Simulation summary

Q: What does r2SCAN meta-GGA give for MoPt2-type VPt₂?
A: The lattice parameter a is 2.725 angstrom, the unit-cell parameter b is 3.794 angstrom, the cell length c is 8.382 angstrom, the crystallographic density Dx is 16.91 g/cc, the ⟨dNN⟩ is 2.690 angstrom and the smallest first-neighbour distance of vanadium is 2.695 angstrom.
Experimentally, it has a = 2.724, b = 8.302 Å (X-ray powder diffraction, on the paper's own axes).

Q: What does PBE+D3(BJ) give for WMoO₂S₂ (P6̄m2) (+2% (0001) biaxial strain)?
A: The lattice parameter a is 3.028 angstrom, the crystallographic density Dx is 7.045 g/cc, the ⟨dNN⟩ is 2.247 angstrom, the smallest first-neighbour distance of sulfur is 2.386 angstrom, the longest S bond length in the first coordination shell is 2.386 angstrom and the strain perpendicular to the (0001) plane is -0.647 %.

Q: What does r2SCAN meta-GGA give for GeSc₂Se₂Te₂ (I4̄m2)?
A: The lattice parameter a is 5.672 angstrom, the cell length c is 11.58 angstrom, the crystallographic density Dx is 5.133 g/cc, the ⟨dNN⟩ is 2.797 angstrom, the smallest first-neighbour distance of selenium is 2.743 angstrom and the longest Se bond length in the first coordination shell is 2.840 angstrom.

Task: estimate the r2SCAN meta-GGA result for Zn₂SiGeN₄ (Pc).
Answer: lattice parameter a 5.111 angstrom, unit-cell parameter b 5.343 angstrom, cell length c 8.135 angstrom, crystallographic density Dx 5.514 g/cc, ⟨dNN⟩ 1.830 angstrom and conventional unit cell angle β 128.8 °

Q: What does GGA-PBE give for Cu2AlSb (Pmn21) (-1.5% uniaxial strain along [001])?
A: The lattice parameter a is 4.107 angstrom, the unit-cell parameter b is 6.655 angstrom, the cell length c is 4.964 angstrom, the crystallographic density Dx is 6.752 g/cc, the ⟨dNN⟩ is 2.543 angstrom and the smallest first-neighbour distance of aluminum is 2.508 angstrom.

Task: estimate the GGA-PBE result for Ga₅P₂As₂Sb (R3m) (-3% (0001) biaxial strain).
Answer: lattice parameter a 3.940 angstrom, cell length c 50.63 angstrom, crystallographic density Dx 4.992 g/cc, ⟨dNN⟩ 2.418 angstrom, smallest first-neighbour distance of arsenic 2.440 angstrom and longest As bond length in the first coordination shell 2.486 angstrom

Task: estimate the GGA-PBE result for Sc₂InAlN₄ (P3m1).
Answer: lattice parameter a 3.467 angstrom, cell length c 10.70 angstrom, crystallographic density Dx 4.287 g/cc and ⟨dNN⟩ 2.040 angstrom

Task: estimate the GGA-PBE result for CuAu-ordered GaAlAs₂ (P4̄m2) (-0.5% (001) biaxial strain).
Answer: lattice parameter a 4.042 angstrom, cell length c 5.758 angstrom, crystallographic density Dx 4.352 g/cc, ⟨dNN⟩ 2.479 angstrom, smallest first-neighbour distance of arsenic 2.476 angstrom and longest As bond length in the first coordination shell 2.486 angstrom

Task: estimate the GGA-PBE result for berlinite AlPO₄.
Answer: lattice parameter a 5.062 angstrom, cell length c 11.17 angstrom, crystallographic density Dx 2.451 g/cc, ⟨dNN⟩ 1.574 angstrom, smallest first-neighbour distance of phosphorus 1.538 angstrom and longest P bond length in the first coordination shell 1.540 angstrom
In the lab, AlPO4 (P3121) shows a = 4.92, c = 10.91 Å (berlinite) and a density of 2.56 g/cm³ (berlinite).

Task: estimate the GGA-PBE result for W3Mo5N8 (Cm).
Answer: lattice parameter a 9.948 angstrom, unit-cell parameter b 5.747 angstrom, cell length c 5.707 angstrom, crystallographic density Dx 11.64 g/cc, ⟨dNN⟩ 2.165 angstrom and conventional unit cell angle β 90.08 °

Q: What does GGA-PBEsol give for YAgOSe (R3m) (at 16 GPa)?
A: The lattice parameter a is 3.741 angstrom, the cell length c is 15.46 angstrom, the crystallographic density Dx is 7.755 g/cc, the ⟨dNN⟩ is 2.372 angstrom, the smallest first-neighbour distance of yttrium is 2.231 angstrom and the longest Y bond length in the first coordination shell is 2.231 angstrom.

Q: What does r2SCAN meta-GGA give for LaBi2FeO6 (R3) (at 20 GPa)?
A: The lattice parameter a is 5.808 angstrom, the cell length c is 13.10 angstrom, the crystallographic density Dx is 9.224 g/cc, the ⟨dNN⟩ is 2.070 angstrom, the smallest first-neighbour distance of iron is 1.950 angstrom and the longest Fe bond length in the first coordination shell is 2.059 angstrom.

Q: What does GGA-PBEsol give for HfTi₅O₆ (P6̄)?
A: The lattice parameter a is 5.010 angstrom, the cell length c is 5.794 angstrom, the crystallographic density Dx is 6.774 g/cc and the ⟨dNN⟩ is 2.022 angstrom.

Q: What does GGA-PBEsol give for a sheet of CPH6F?
A: The lattice parameter a is 5.188 angstrom and the vertical height h between the lowest and highest atoms is 2.599 angstrom.

Q: What does GGA-PBE give for TiWRu₃Ni₃ (Pmm2) (+1.5% (100) biaxial strain)?
A: The lattice parameter a is 3.626 angstrom, the unit-cell parameter b is 3.814 angstrom, the cell length c is 7.691 angstrom, the crystallographic density Dx is 11.10 g/cc, the ⟨dNN⟩ is 2.616 angstrom and the smallest first-neighbour distance of titanium is 2.631 angstrom.

Q: What does GGA-PBE give for WVC₂ (Pmm2) (-1.5% (100) biaxial strain)?
A: The lattice parameter a is 2.795 angstrom, the unit-cell parameter b is 2.837 angstrom, the cell length c is 4.906 angstrom, the crystallographic density Dx is 11.05 g/cc, the ⟨dNN⟩ is 2.142 angstrom and the smallest first-neighbour distance of tungsten is 2.165 angstrom.